BEEF-vdW gives Al8CdMgSr2 (#71) a formation energy of -0.10 eV/atom. hybrid DFT (HSE06) gives Pb4ZnTeSe4 (I4/m) a theoretical bandgap energy of 0.72 eV. DFT (r2SCAN) gives Zr2Hf4Mg3 (#2) (at 2 GPa) a volume per atom of 22.3 Å³ per atom. SG4 gives RhVNb2 (#123) (+1.5% biaxial strain in the (001) plane) a theoretical bandgap energy of 0.00 eV. DFT (r2SCAN) predicts that Ba2NaKBr6 (#146) (+0.75% biaxial strain in the (0001) plane) (remark: without LO-TO splitting) has a maximum zone-center phonon frequency (no LO-TO splitting) of 133 cm-1. DFT (r2SCAN) gives ZnAgCu (I4mm) an e-ph resistivity at 300 K (I ∥ ab) of 4.378 μΩ cm, a c-axis resistivity due to electron-phonon scattering at 300 K of 5.958 μΩ cm, an electron-phonon coupling constant λ of 0.317 and a mean free path of electrons at 300 K of 17.33 nm. hybrid DFT (HSE06) gives WTlOBr4 (C2/m) (-0.8% biaxial strain in the (100) plane) a DOS within ~0.2 eV of EF of 0.503 states/eV per atom. DFT (PBEsol) gives Zr3Ni (P4/mmm) a formation energy of -0.21 eV/atom. DFT (r2SCAN) gives NaN3 (I4/mcm) a volume per atom of 12.4 Å³ per atom. rVV10 gives Hf2TiSe6 (C2/m) a DOS within ~0.4 eV of EF of 0.233 states/eV per atom, an isotropic shear modulus μ (Hill approximation) of 14.72 GPa, a Hill Young's modulus EH of 38.62 GPa and a Poisson's ratio from the Hill-averaged bulk and shear moduli of 0.312. DFT (PBEsol) gives CuCsC2 (#123) an isotropic shear modulus μ (Hill approximation) of 13.15 GPa, a Hill Young's modulus EH of 34.38 GPa, an elastic stiffness coefficient c11 of 24.96 GPa, an elastic stiffness coefficient c12 of 14.79 GPa and an elastic stiffness coefficient c13 of 0.18 GPa. SevenNet-l3i5 (machine-learned potential) predicts that CuTaGe (#129) has a lowest ω_opt(Γ) (< 0 if imaginary) of 53.05 cm-1. MACE-MPA-0 (machine-learned potential) predicts that delafossite silver aluminate (#166) has a volume per atom of 11.5 Å³ per atom. Experimentally, AgAlO2 (P63/mmc) has a volume of 11.09 Å³/atom (diffraction). rVV10 predicts that TaMo3S4Se4 (P3m1) has a DOS within ~0.4 eV of EF of 0.226 states/eV per atom, an isotropic shear modulus μ (Hill approximation) of 30.19 GPa, a Hill Young's modulus EH of 76.12 GPa, an elastic stiffness coefficient c11 of 173.9 GPa, an elastic stiffness coefficient c12 of 52.47 GPa and an elastic stiffness coefficient c13 of 12.53 GPa. DFT (r2SCAN) predicts that BaInAlTe4 (P4/nbm) has a lattice parameter a of 8.709 angstrom, a c-axis lattice parameter of 7.056 angstrom, a density of 4.899 g/cm3 and a mean NN distance of 2.815 angstrom. rev-vdW-DF2 predicts that h-boron nitride (#194) (at 2 GPa) (remark: without LO-TO splitting) has a maximum zone-center phonon frequency (no LO-TO splitting) of 1348 cm-1. In experiments on BN (hexagonal, AA' stacking, P63/mmc) at ambient pressure, the highest zone-centre phonon is 1367 cm⁻¹ (infrared spectroscopy). DFT (r2SCAN) gives ordered CdS0.6Te0.4 (#119) (remark: without LO-TO splitting) a maximum zone-center phonon frequency (no LO-TO splitting) of 264 cm-1. hybrid DFT (HSE06) gives wolframite-type magnesium tungstate (+3.38% shear strain between [100] and [010]) a theoretical min. direct gap of 4.973 eV. Experiment gives unstrained MgWO4 (wolframite, monoclinic, P2/c) a band gap of 4.06 eV. DFT (r2SCAN) gives GaPt6Sb (#225) a density of 17.95 g/cm3, a mean NN distance of 2.814 angstrom, a lattice parameter a of 7.958 angstrom and a ⟨d⟩ from the Ga site to its 12 NNs of 2.814 angstrom. DFT (r2SCAN) gives ZnY2GeO6 (#146) (remark: doubtful) a harmonic average of the effective mass of holes over crystal directions of 1.968 m0. M06-SX gives NaZnSeH (R-3m) (-1.5% biaxial strain in the (11-20) plane) a theoretical bandgap energy of 3.67 eV. DFT (r2SCAN) gives ordered Sn0.25Ge0.75 (#115) a DOS within ~0.2 eV of EF of 0.032 states/eV per atom. TASK gives La2TeSeHF (#44) a theoretical bandgap energy of 2.19 eV. BEEF-vdW gives α-tungsten diphosphide a volume per atom of 14.8 Å³ per atom. Experiment gives it a volume of 14.60 Å³/atom (diffraction). DFT (PBEsol) gives AuCa2Si (#225) (remark: without LO-TO splitting) a maximum zone-center phonon frequency (no LO-TO splitting) of 221 cm-1. optB88-vdW predicts that LiAlSe2 (lithium aluminum selenide) (#140) has a volume per atom of 21.8 Å³ per atom. vdW-DF-cx gives SrAg2GaSi (I4mm) a formation energy of -0.36 eV/atom. hybrid DFT (HSE06) gives W5Sc (#65) a θD from elastic constants of 291.5 K. DFT (r2SCAN) gives Sc2SbBi (P63/mmc) (+0.5% biaxial strain in the (0001) plane) a DOS within ~0.2 eV of EF of 0.185 states/eV per atom, an E_strain of 0.428 meV per atom and an avg. in-plane stress (+ = tension) of 0.525 GPa. DFT (PBEsol) gives Lu2Sc2N2O3 (Cm) a formation energy of -2.67 eV/atom. hybrid DFT (HSE06) gives Cs2Ag2ZnHgSe4 (C222) a highest Γ-point phonon frequency of the simulation cell of 166.1 cm-1. DFT (r2SCAN) predicts that AuAt (F-43m) has a volume per atom of 36.7 Å³ per atom.